crystal & space group & expt. & functional & volume [Å³ per atom] \\
\hline
Cs$_2$CrTe$_2$ (cesium chromium telluride) & P4$_2$/mcm & - & r2SCAN meta-GGA & 44.2 \\
TbBi$_2$O$_4$Br & P4/mmm & volume = 17.27 Å³/atom (diffraction) & DFT (PBE) & 18.0 \\
CsYMnS$_3$ (cesium yttrium manganese sulfide) & Cmcm & - & r2SCAN+rVV10 & 27.2 \\
Rb$_2$CuSb (rubidium copper antimonide) & Cmcm & - & DFT (PBE) & 37.4 \\
CaFe2O4-type strontium scandate & - & - & r2SCAN meta-GGA & 12.5 \\
SrBe3O4 & P6322 & SrBe3O4 (P-62c): volume = 10.21 Å³/atom (diffraction) & r2SCANh & 10.1 \\
LiBa$_6$SbN$_2$ & P$\bar{6}$m2 & - & r2SCAN+rVV10 & 34.9 \\
MgZrF6 & R-3 & - & r2SCAN meta-GGA & 15.1 \\
TlMgBr$_3$ (thallium magnesium bromide) & Pnma & - & r2SCAN+rVV10 & 28.1 \\
La$_2$Al$_3$I$_{12}$Br$_3$ & R32 & - & r2SCAN meta-GGA & 68.1 \\
Cs4CoO2Te & Immm & - & r2SCAN+rVV10 & 46.8 \\
Yb$_2$Ta$_3$Ge$_4$ (ytterbium tantalum germanide) & P2$_1$/c & - & r2SCAN meta-GGA & 18.4 \\
NaPrTe2 & Fd-3m & volume = 33.19 Å³/atom (diffraction) & DFT (PBE) & 34.4 \\
CoSeCl & P$\bar{3}$m1 & - & r2SCAN+rVV10 & 18.7 \\
K2PdCl4 & C2/m & K2PdCl4 (P4/mmm): volume = 28.77 Å³/atom (diffraction) & r2SCAN+rVV10 & 27.4 \\
Ru2CeB2 & Fddd & Ru2CeB2 (F222): volume = 14.73 Å³/atom (diffraction) & r2SCAN meta-GGA & 14.7 \\